Computed values

According to a Pourbaix diagram (r²SCAN, with tabulated energies of ions and oxides), LiPd2Ag2 (P63/mmc) (pH: 7) has a Pourbaix decomposition energy at pH 7 and 0.4 V of 0.55 eV atom⁻¹, a fraction of non-O, non-H atoms dissolved or released as gas at pH 7 and 0.4 V of 20 % and a PBR based on oxygen-containing solid products (pH 7, 0.4 V) of 0.0.